Computed values

Calculations on the V-Fe-Ni compound VFeNi₂ (P4/mmm) (double counting: fixed, kelvin: 600) with PBEsol+DMFT at 600 K with a fixed double counting, paramagnetic yield a computed paramagnetic-phase band gap from dynamical mean-field theory of 0.0 eV, an effective mass enhancement from dynamical mean-field theory of 1.7, a DMFT electronic specific heat coefficient per formula unit of 24.7 mJ/(mol K²), a max. long-lived local moment mz (DMFT, PM phase) of 0.8 Bohr magnetons and a largest instantaneous local magnetic moment along one axis from DMFT of 1.95 Bohr magnetons. With PBE0, we obtain for HLiLu₂O₄ (R3m) a net magnetization of 0.00 μB per atom. Calculations on CaFeF₅ (calcium iron fluoride) (C2/c) with a study of an altermagnet's splitting in HSE06 (with r2SCAN+U's k-mesh correction) yield a mean altermagnetic spin-splitting energy calculated with the HSE06 hybrid functional of 0.023 eV. Calculations on LiBr3 (C2/m) with r2SCAN+rVV10 yield a ΔEf of -0.84 eV per atom. Calculations on LiAlS₂ (lithium aluminum sulfide) (I-42d) (gap: HSE06, wavelength: 589, thickness: 500) with an independent-particle absorption spectrum (r2SCAN+rVV10, shifted to HSE06's gap) yield an Abbe's number of 27.7. With PBE, we obtain for MoS₂ (molybdenum sulfide) (R3m) a cell volume per atom of 21.8 Å^3/atom. Experiment gives MoS2 (P63/mmc) a volume of 17.73 Å³/atom (diffraction). Calculations on GeO₂ (Cmc2₁) with r2SCAN yield a ΔEf of -1.73 eV per atom. In the lab, GeO2 (phase not stated) shows a formation enthalpy of -580 kJ/mol (298 K). With a learned potential, on a structure that the potential relaxed and DFT didn't, we obtain for CaSi2 (Cmcm) an equilibrium volume V0 from ML force field relaxation only (no DFT relaxation) of 21.23 Å^3/atom, an energy of formation ΔEf from a machine-learned interatomic potential at the geometry optimized with that potential rather than DFT of -0.127 eV per atom and a machine-learned force field energy above the hull of competing phases (MLFF-optimised geometry, not optimised by DFT) of 257 meV atom⁻¹. Measurements on CaSi2 (P-3m1) find a volume of 22.25 Å³/atom (diffraction). Measurements on CaSi2 (R-3m) find a formation enthalpy of -151.04 kJ/mol.